DFT results

When ordered In$_{0.25}$Ga$_{0.25}$Al$_{0.5}$N in P$\bar{4}$2m, #111 (at 5 GPa) is calculated with PBE, the average volume per atom is 11.8 A^3/atom. When Si2Bi2O in I4/mmm (at 2 GPa) is calculated with PBE, the average volume per atom is 29.2 A^3/atom. In the lab, unstrained AlSb (F-43m) shows a volume of 28.86 Å³/atom (diffraction). We ran PBEsol on zinc-blende aluminum antimonide (+1.5% biaxial strain in the (111) plane) and found that its average volume per atom is 30.0 A^3/atom. When CoNiGe$_{2}$ in Pmn2$_{1}$, #31 is calculated with PET-OMat-S (machine-learned potential), the average volume per atom is 13.4 A^3/atom. When La$_{3}$Ti$_{2}$AlO$_{9}$ in P$\bar{3}$m1, #164 is calculated with PBE, the average volume per atom is 12.0 A^3/atom. When NaZnP in P4/nmm is calculated with r2SCAN, the average volume per atom is 18.6 A^3/atom. As measured, unstrained Cr2O3 (R-3c) has a volume of 9.64 Å³/atom (298 K, diffraction). We ran rigid-ion Morse (force field) on Cr2O3 in R-3c (+1.5% uniaxial strain along [11-20]) and found that its average volume per atom is 9.9 A^3/atom. When Ni2AsBr in P-6m2 is calculated with SevenNet-0 (machine-learned potential) (remark: doubtful: it relaxed to a cell whose proportions differ from the given one's by over 8%), the average volume per atom is 16.8 A^3/atom. We ran CHGNet 0.3.0 (machine-learned potential) on GaGeSbSe$_{4}$ in I$\bar{4}$m2, #119 (at 6 GPa) and found that its average volume per atom is 22.3 A^3/atom. We ran PET-MAD-S 1.6 (machine-learned potential) on SnGe in I-4m2 and found that its average volume per atom is 23.4 A^3/atom. When MgZn$_{2}$O$_{3}$ in P3m1, #156 (-2% uniaxial strain along [1-100]) is calculated with rigid-ion Morse (force field), the average volume per atom is 11.7 A^3/atom. We ran PBE on ordered MgS$_{0.6}$Te$_{0.4}$ in I$\bar{4}$m2, #119 and found that its average volume per atom is 27.1 A^3/atom. When unstrained CdS (F-43m) is measured, the volume is 24.81 Å³/atom (diffraction). When CdS (cadmium sulfide) in P6$_{3}$mc, #186 (+1.5% uniaxial strain along [0001]) is calculated with MACE-MPA-0 (machine-learned potential), the average volume per atom is 26.5 A^3/atom. Experiment gives CuSe (P63/mmc) a volume of 19.31 Å³/atom (diffraction). We ran SevenNet-l3i5 (machine-learned potential) on CuSe in Fm-3m and found that its average volume per atom is 16.8 A^3/atom. In the lab, AgP2 (P21/c) shows a volume of 18.76 Å³/atom (diffraction). When AgP2 in P21/c is calculated with PBE+D3(BJ), the average volume per atom is 18.2 A^3/atom. Experiment gives BaTiS3 (P63/mmc) a volume of 22.92 Å³/atom (diffraction). We ran PBEsol on BaTiS$_{3}$ (barium titanium sulfide) in P6$_{3}$/mmc, #194 and found that its average volume per atom is 22.0 A^3/atom. We ran PET-OMAD-S (machine-learned potential) on VHfTaC3 in P3m1 (+1.5% biaxial strain in the (0001) plane) and found that its average volume per atom is 10.8 A^3/atom. As measured, SiC (R3m) has a volume of 10.35 Å³/atom (diffraction). When 4H-silicon carbide is calculated with PBE, the average volume per atom is 10.5 A^3/atom. In experiments on unstrained Si2N2O (Cmc21), the volume is 11.76 Å³/atom (diffraction). When sinoite (disilicon dinitride oxide) (+1% uniaxial strain along [001]) is calculated with PET-OMat-S (machine-learned potential), the average volume per atom is 12.3 A^3/atom. When VZn$_{2}$Ge in P4/mmm, #123 is calculated with r2SCAN (remark: doubtful), the average volume per atom is 14.4 A^3/atom. When ordered Sn$_{0.5}$Ge$_{0.5}$O$_{2}$ in P2/c, #13 is calculated with r2SCAN, the average volume per atom is 10.4 A^3/atom. When SnH in P4$_{2}$/mmc, #131 is calculated with PBEsol, the average volume per atom is 15.8 A^3/atom. We ran SevenNet-l3i5 (machine-learned potential) on FeCoCu in P3m1, #156 and found that its average volume per atom is 11.1 A^3/atom. When AlW$_{2}$Mo$_{3}$ in Pm, #6 (-1% biaxial strain in the (100) plane) is calculated with PET-MAD-S 1.6 (machine-learned potential), the average volume per atom is 15.5 A^3/atom. When Ti$_{2}$GaSeS$_{2}$ in C2, #5 (-1.2% uniaxial strain along [010]) is calculated with PBE, the average volume per atom is 17.4 A^3/atom. We ran PBEsol on Co$_{3}$Pt$_{2}$Pd in P4/mmm, #123 (-1.6% uniaxial strain along [110]) and found that its average volume per atom is 12.8 A^3/atom. We ran PBEsol on RhCo$_{4}$Ni in P3m1, #156 (at 4 GPa) and found that its average volume per atom is 10.9 A^3/atom. When Zr3Mo3Si2 in R32 is calculated with PET-OMAD-S (machine-learned potential), the average volume per atom is 16.6 A^3/atom. We ran PBEsol on YScAuGa in P$\bar{4}$3m, #215 (+0.8% biaxial strain in the (001) plane) and found that its average volume per atom is 20.5 A^3/atom. Experiment gives PtSi (Pnma) a volume of 14.79 Å³/atom (diffraction). When PtSi in P63mc is calculated with r2SCAN, the average volume per atom is 19.2 A^3/atom. We ran r2SCAN+rVV10 on Sn$_{3}$CGe$_{2}$ in I$\bar{4}$m2, #119 and found that its average volume per atom is 23.9 A^3/atom. When Co2InSb in P21 (at 4 GPa) is calculated with PET-OMat-S (machine-learned potential), the average volume per atom is 15.4 A^3/atom.